DFT results

compound & symmetry & case & functional & remark & result & lab value \\
\hline
(010)-oriented Sc₅YS₆ surface & C2/m & 11.0 Å film & HSE06 hybrid DFT & doubtful: it includes the strain energy of another functional's geometry & surface energy 1.0 J/m^2 & - \\
Na₃PS₄ & Pmn2₁ & - & DFT (PBEsol) & - & volume 26 Å³/atom & Na3PS4 (P-421c): volume = 21.44 Å³/atom (300 K, diffraction) \\
RhCo & P4/mmm & - & DFT (PBEsol) & - & enthalpy of formation 0.1 eV/atom & - \\
(010)-oriented sigma-Ni₂P₂O₇ surface & - & 9.8 Å film & DFT (PBEsol) & not the ground state & largest local spin magnetic moment μ_spin 1.627 μB & - \\
Al₂BP₂As & P3m1 & Se incorporated on the P sublattice (Se_{P}) (next to 1 B), 1 in 18 & r2SCAN meta-GGA & - & substitutional energy 1.0 eV & - \\
Sr₂CN₂ClBr & Cm & Ga incorporated on the C sublattice (Ga_{C}), 12.5% Ga & r2SCAN+D4 & - & total magnetic moment per cell 1 μB; largest local spin magnetic moment μ_spin 0.444 μB & - \\
rhombohedral CuLaO₃ & - & - & AM05 & - & N(E) within ~0.4 eV of EF 0.268 states/eV per atom & - \\
rhombohedral BiBaO₃ & - & Se incorporated on the Bi sublattice (Se_{Bi}) (site 2 of 2), 1 in 6 & r2SCAN meta-GGA & - & lattice parameter a 6.155 angstrom; c lattice constant 14.84 angstrom; average bond length at the dopant site (6 nearest neighbors) 1.836 angstrom; lattice volume change on a per-atom basis -2.058 % & - \\
Ru3Pt4NiAl4 & Cm & Pb substituting for Pt (next to 3 Al and 5 Ru), 1 in 12 & TM & - & N(E) within ~0.4 eV of EF 0.726 states/eV per atom & - \\
ReMg₁₅P₈N₂₄ & P1 & - & r2SCAN meta-GGA & - & largest local spin magnetic moment μ_spin 1.494 μB & - \\
Hf₆BGe₂ & P31m & W incorporated on the Hf sublattice (W_{Hf}) (14-fold site), 1 in 18 & HSE12s & - & N(E) within ~0.4 eV of EF 0.330 states/eV per atom & - \\
(110)-oriented HgPb₂O₂Cl₂ surface & C2/m & 11.0 Å film & DFT (PBEsol) & - & computed Eg (direct) 2.508 eV & - \\
PtSrO₃ & Cmcm & neutral H in an interstitial position (Hᵢ), 30-atom cell & B1WC & doubtful & computed widest DOS gap near the Fermi level EF 1.031 eV & - \\
Pt₅CrAs & P4/mmm & neutral Cr-site vacancy (V_{Cr}), 28-atom cell & optB88-vdW & - & N(E) within ~0.4 eV of EF 0.751 states/eV per atom; near-EF spin polarization 54.28 %; total magnetic moment per cell 8.097 μB; largest local spin magnetic moment μ_spin 2.705 μB & - \\
UPt3 & P63/mmc & (0001) surface, 9.9 Å film & MVS & - & computed band gap 0.0 eV & bulk UPt3 (P63/mmc): band gap = 0 eV (a metal, no gap) \\
BaCaRu2O8 & R-3 & neutral H interstitial, 36-atom cell, from the pure elements & r2SCAN+D3(BJ)-ATM & doubtful: it includes the strain energy of another functional's geometry & defect formation enthalpy ΔHf -0.6 eV & - \\
PtNaRbF₆ & P312 & - & DSH & - & computed widest DOS gap near the Fermi level EF 9.378 eV; computed highest occupied to lowest unoccupied eigenvalue gap 9.378 eV & - \\
PtHf₃Se₈ & P3̄m1 & neutral Se-site vacancy (V_{Se}) (site 4 of 4), 36-atom cell & r2SCAN+D3(BJ) & - & mean outward displacement of first-shell atoms from the defect site 0.319 angstrom; max. displacement of host atoms 0.341 angstrom & - \\
TiZrHf₂Si₈ & C222 & Al incorporated on the Si sublattice (Al_{Si}) (next to 2 Hf, 5 Si, 2 Ti and 1 Zr), 6.25% Al & DFT-LDA & - & N(E) within ~0.4 eV of EF 0.397 states/eV per atom & - \\
PdTa & P4/nmm & As incorporated on the Ta sublattice (As_{Ta}), 1 in 16 & HSE06 hybrid DFT & - & substitutional energy 0.6 eV & - \\
In2SnGeTe4 & P2/m & Si substituting for Ge, 1 in 4 & r2SCAN meta-GGA & - & lattice parameter a 7.564 angstrom; b-axis lattice constant 4.389 angstrom; c lattice constant 7.585 angstrom; average bond length at the dopant site (6 nearest neighbors) 2.981 angstrom; lattice volume change on a per-atom basis -0.377 % & - \\
Au2Cu3 & R-3m & - & PET-MAD-S 1.6 (machine-learned potential) & - & lowest optical-branch frequency at the BZ center (negative for an imaginary mode) 61.79 cm⁻¹ & - \\
MnAlSi & P4/nmm & Ga substituting for Al, 1 in 8 & DFT (PBEsol) & - & substitutional energy 0.3 eV & - \\
Mo₂SSe₂Te & C2/m & - & MGGAC & - & electron band mass 0.74 m0 & - \\
Y₆Mg₂C & C2/m & - & HSE06 hybrid DFT & doubtful: it includes the strain energy of another functional's geometry & enthalpy of formation -0.2 eV/atom & - \\
ScNaCs₂H₆ & Fm3̄m & - & N12-SX & - & computed Eg (direct) 4.275 eV & - \\
HgCd₂S₃ & Cm & Cl incorporated on the S sublattice (Cl_{S}) (site 2 of 6), 1 in 18 & PET-OMat-S (machine-learned potential) & - & substitutional energy -0.6 eV & - \\
ScBr2I & C2/m & sheet, 2 layers & r2SCAN+D3(BJ) & - & ionization potential (IP) 7.1 eV & - \\
(110)-oriented Mo₃Ta₅ surface & P4/mmm & 4.5 Å film & r2SCAN meta-GGA & - & N(E) within ~0.2 eV of EF 1.075 states/eV per atom & - \\
(010)-oriented HgCd₄Se₂Te₃ surface & R3m & 9.0 Å film & r2SCAN meta-GGA & - & computed Eg (direct) 1.562 eV & - \\
BiMgBaH & P4/nmm & - & r2SCAN meta-GGA & - & computed Eg (direct) 1.454 eV & - \\
(100)-oriented ZrYAs surface & I4/mmm & 8.1 Å film & r2SCAN+D3(BJ) & - & work function Φ 3.5 eV & - \\